Simulation summary

CoAlTe (space group C2/m) by r2SCAN+rVV10 → average volume per atom 22.1 Å³ per atom
CoO (space group R-3m) by r²SCAN → average volume per atom 9.8 Å³ per atom [experimental value: CoO (Fm-3m): volume 9.68 Å³/atom (diffraction)]
ordered In<sub>0.875</sub>Al<sub>0.125</sub>As (space group P-42m) by r2SCAN+rVV10 → average volume per atom 27.4 Å³ per atom
B<sub>18</sub>C<sub>5</sub>N<sub>17</sub> (space group I-4) by r²SCAN → average volume per atom 5.9 Å³ per atom
BaHfGe3O9 (space group P321) by r²SCAN → average volume per atom 14.8 Å³ per atom
Be2SiO4 (space group Cc) by HSE → average volume per atom 8.9 Å³ per atom [experimental value: Be2SiO4 (R-3): volume 8.75 Å³/atom (298 K, diffraction)]
Ag3Be6O6(BO3) (space group P-62m) by HSE → average volume per atom 9.0 Å³ per atom
Fe<sub>4</sub>Pt<sub>5</sub> (space group I4/mmm) by r²SCAN → average volume per atom 14.2 Å³ per atom
LiCaMg<sub>4</sub>Cr<sub>4</sub>Si<sub>5</sub>O<sub>20</sub>(AsO<sub>4</sub>) (space group C2) by r2SCAN+U → average volume per atom 10.1 Å³ per atom
CuMg23Cd7InO32 (space group P1) by r2SCANh → average volume per atom 12.8 Å³ per atom
KLaF<sub>4</sub> (space group Pnma) by r²SCAN → average volume per atom 15.8 Å³ per atom
Ba<sub>4</sub>Sr<sub>5</sub>Mn<sub>8</sub>TiO<sub>27</sub> (space group R3m) by r²SCAN → average volume per atom 12.8 Å³ per atom
Sc<sub>2</sub>MoSi<sub>2</sub> (space group P4/mbm) by GGA-PBEsol → average volume per atom 16.7 Å³ per atom
Tl<sub>3</sub>BiI<sub>6</sub> (space group P2<sub>1</sub>/c) by r2SCAN+rVV10 → average volume per atom 39.7 Å³ per atom
Ti<sub>3</sub>Cu<sub>2</sub>Ag (space group P4/nmm) by r²SCAN → average volume per atom 15.3 Å³ per atom
BaPt<sub>2</sub>Sn (space group P6<sub>3</sub>/mmc) by r²SCAN → average volume per atom 25.9 Å³ per atom